First-principles data

ordered Zr0.25Hf0.5Ti0.25S2 in C222 was studied in DFT-PBEsol (remark: doubtful: the gap is so narrow that the bands may be crossed or inverted), where its calculated E_g^dir equals 0.098 eV.
Experiment gives AgGaS2 (I-42d) a volume of 21.30 Å³/atom (diffraction). Within DFT-PBEsol, AgGaS2 in Amm2 is found to have a volume per atom of 21.6 Å3/atom.
Within RPBE, C5 Mo1 Ti2 Zr2 in R3m (+1.5% biaxial strain in the (0001) plane) is found to have a density of states N(E) averaged over approximately E_F ± 0.2 eV of 0.275 states/eV per atom.
ordered Hf0.25Zr0.75O2 in Cmmm (at 4 GPa) was studied in DFT-PBEsol, where its unit cell dimension a equals 7.114 Å, its length of lattice vector b equals 10.06 Å, its unit cell dimension c equals 3.557 Å, its mass density equals 7.569 g/cm3, its average nearest-neighbor distance equals 2.171 Å and its minimum first-shell distance around Zr equals 2.177 Å.
Measurements on unstrained Ga2O3 (α (corundum), R-3c) find a smallest direct gap of 5.3 eV. Within HSE06@PBE, corundum-type Ga2O3 (+1.5% biaxial strain in the (0001) plane) is found to have a calculated E_g^dir of 4.222 eV.
Al1 N1 O4 in P3121 (+1.5% shear strain between [0001] and [1-100]) was studied in GLLB-SC, where its calculated E_g^dir equals 9.327 eV.
Within DFT-PBE, Sc2GeSiO7 in Cm is found to have a bulk modulus B_0 of 144 GPa.
When NiO (R-3m) is measured, the ordered moment is 2 μB (rhombohedral, for Ni, neutron diffraction). Within DFT (LDA), NiO in R-3m is found to have a largest atomic spin magnetic moment of 1.162 μB.
A 2D sheet of In1 Te1 (on the lattice of InSe) was studied in PBE+D4, where its reciprocal of the direction-averaged inverse hole effective mass equals 0.206 m_0.
Within PBEsol+D3(BJ), Cu2 O5 Zn3 in R3m is found to have a net spin moment of 0.00 μ_B/atom.
Within PET-MAD-S 1.6 (machine-learned potential), Si4 Ta1 V1 in P2 (+3% biaxial strain in the (001) plane, other dimensions held) is found to have a strain energy per atom of 31.86 meV/atom and an average in-plane stress (tensile positive) of 11.77 GPa.
CdCl2-type NiCl2 in R-3m was studied in PBE+D3(BJ), where its minimum optical phonon frequency ω_min at the Γ point (imaginary modes negative) equals 168.2 cm^-1.
In the lab, unstrained TaN (P-6m2) shows a volume of 10.78 Å³/atom (diffraction). Within DFT-PBEsol, θ-TaN in P-6m2 (-3% biaxial strain in the (0001) plane) is found to have a volume per atom of 10.1 Å3/atom.
CdCuO2 in Pmc21 was studied in PET-OMat-S (machine-learned potential) (remark: doubtful: it relaxed to a cell whose proportions differ from the given one's by over 8%), where its volume per atom equals 13.8 Å3/atom.
ordered BaHf0.5Zr0.5O3 in Fm-3m (-3% biaxial strain in the (001) plane, other dimensions held) was studied in DFT-PBE, where its calculated E_g^dir equals 3.367 eV.
As1 Ga3 Sb2 in I-4m2 (on the lattice of In3AsSb2) was studied in DFT-r2SCAN, where its average nearest-neighbor distance equals 2.759 Å and its Ga-site bond length averaged over the 4 nearest neighbours equals 2.777 Å.